Simulation summary

Crystal, Space group, System, measured, Method, Remark, Result
hematophanite-type BrFe3O8Pb4, -, -, -, r²SCAN+U, -, calculated bandgap energy 2.2 eV
CaO4Rh2, Pnma, -, -, r2SCAN, -, ΔEf -1.7 eV/atom
BRbSe3, P2_1/c, -, -, r²SCAN+rVV10, -, magnetic moment per atom 0.0 μ_B/atom
CrSi3Ti4, I4/mcm, -, -, r2SCAN, -, maximum local magnetic moment 2.05 μ_B; magnetisation μ0M 0.00 T; absolute value of the spin polarization at EF 0.0 %; energy gain of the FM state over the most stable alternative spin configuration -91 meV per magnetic atom
Cs2Cr3TiO12, R32, -, -, r2SCAN, -, ΔEf -2.2 eV/atom
INZr, Pmmn, -, -, PBE, -, calculated lowest direct bandgap 1.29 eV
LuRhSn, P-62m, -, -, r2SCAN, -, density ρ 10.97 g/cm^3; cohesive energy (E_coh) 5.27 eV/atom; density of states at the Fermi energy 0.53 per eV per atom
CeSiO4, I41/amd, -, -, HSE06, -, magnetic moment per atom 0.0 μ_B/atom
CaP2PdZn, I-4m2, -, -, r2SCAN, -, ΔEf -0.7 eV/atom
Be3N3Zr, P-6m2, -, -, r2SCAN, -, magnetic moment per atom 0.0 μ_B/atom
As2F7Na, Imm2, "gap: HSE06, wavelength: 589, thickness: 500", -, "an independent-particle absorption spectrum (r²SCAN+rVV10, shifted to HSE06's gap)", -, Abbe's number 45.7
Ag2F6Ni, I-4, -, -, r²SCAN+U, -, magnetic moment per atom 0.0 μ_B/atom
Ru2TiSi, Fm-3m, -, -, r2SCAN, -, B0 266 GPa
MgNa6O4, P6_3mc, -, -, r2SCAN, -, ΔEf -1.6 eV/atom
rock-salt NZr, Fm-3m, -, -, r²SCAN+rVV10, -, magnetic moment per atom 0.0 μ_B/atom
LaDyMg2, P4/mmm, -, -, r2SCAN, -, average volume per atom 29 Å^3/atom
HK2O4Ta, Cm, -, -, HSE06, -, calculated lowest direct bandgap 4.64 eV
Li2Os2B, P63/mmc, -, -, r2SCAN, -, magnetic moment per atom 0.0 μ_B/atom
AgCsCu2Se2, C2/m, -, -, PBE, -, average volume per atom 33 Å^3/atom
K5Ni2O6, Cm, -, -, r2SCAN, -, maximum local magnetic moment 1.82 μ_B; magnetisation μ0M 0.04 T; energy gain of the FM state over the most stable alternative spin configuration -8 meV per magnetic atom
FeInF6, R-3, -, -, r2SCAN, -, ΔEf -2.7 eV/atom
B2Li2S5, Fmm2, -, B2Li2S5 (Cmcm): volume = 19.45 Å³/atom (diffraction), r2SCAN, -, average volume per atom 20 Å^3/atom
BCo3MnNd, P6/mmm, -, -, r2SCAN, 4f levels left out, calculated bandgap energy 0.0 eV
Ag2MnO6Te, P2_1/c, -, -, PBE, -, average volume per atom 12 Å^3/atom
RbFeTe2, I-4m2, -, -, HSE06, -, average volume per atom 34 Å^3/atom
I2SV2, Fddd, -, -, r2SCAN, -, maximum local magnetic moment 2.33 μ_B; magnetisation μ0M 0.00 T; energy gain of the FM state over the most stable alternative spin configuration -58 meV per magnetic atom
As4S7, P2_1, -, -, r²SCAN+D4, -, calculated lowest direct bandgap 2.11 eV
monoclinic Li2O3Zr, C2/c, -, -, r2SCAN, -, modulus of elasticity in shear 58.9 GPa; E-modulus 150 GPa
NbRuSn, F-43m, -, -, r2SCAN, -, density ρ 8.76 g/cm^3; cohesive energy (E_coh) 5.52 eV/atom; density of states at the Fermi energy 1.518 per eV per atom
Bi4Pd5, Pmm2, -, -, r2SCAN, -, magnetic moment per atom 0.0 μ_B/atom
GaPd2Sn, Pmn2_1, -, -, r2SCAN, -, density ρ 9.48 g/cm^3; cohesive energy (E_coh) 4.11 eV/atom; density of states at the Fermi energy 0.344 per eV per atom
CLi7Pr2, P2/m, -, -, r2SCAN, -, average volume per atom 23 Å^3/atom